Crystal, Space group, Method, Remark, Result, experimental value
HgCs₂Se₂, I4/mmm, HSEsol, -, calculated least direct gap 2.69 eV; calculated band gap with spin-orbit coupling 2.54 eV; density 4.48 g/cm³; energy above competing phases 5 meV/atom, "HgCs2Se2 (Pbam): optical gap = 2.9 eV (powder, diffuse reflectance onset), optical gap = 3.0 eV (at an unstated temperature, by diffuse reflectance, on a powder)"
SiSe2, P21/c, HSE06, -, calculated least direct gap 3.09 eV, -
AlCdAsSe, R3m, HSE06+D3, -, calculated least direct gap 2.16 eV; density 4.98 g/cm³; energy above competing phases 13 meV/atom, -
Ba₃BO₃As, P6₃/mmc, HSE06, -, calculated least direct gap 2.46 eV, -
InZnAgTe₃, C222, HSE06, -, calculated least direct gap 0.98 eV, -
β-tantalum oxide nitride, -, HSE06+D3, -, calculated least direct gap 3.37 eV; density 11.23 g/cm³; energy above competing phases -90 meV/atom, "smallest direct gap = 2.67 eV (powder, optical)"
TiAgF₆, P1̄, HSE06, -, calculated least direct gap 3.08 eV; density 3.55 g/cm³; energy above competing phases -22 meV/atom, -
BeSr₂O₃, Cmce, HSE06, -, calculated least direct gap 5.64 eV; calculated band gap with spin-orbit coupling 5.51 eV, -
ordered Mg₀.₅Hg₀.₅Se, I4̄2d, HSE06, -, calculated least direct gap 1.69 eV, -
TbHTe, P-6m2, HSE06, 4f levels left out, calculated least direct gap 2.24 eV, -
Mn₃Rb₆Cl₁₄, P3, r2SCAN+U, -, calculated least direct gap 0.59 eV; calculated band gap with spin-orbit coupling 0.57 eV, -
wurtzite ZnS, P63mc, HSEsol, -, calculated least direct gap 3.37 eV; density 4.19 g/cm³; energy above competing phases -572 meV/atom, "band gap = 3.91 eV (2H, 2 K, gap at Gamma), density = 4.09 g/cm³ (wurtzite 2H, X-ray density)"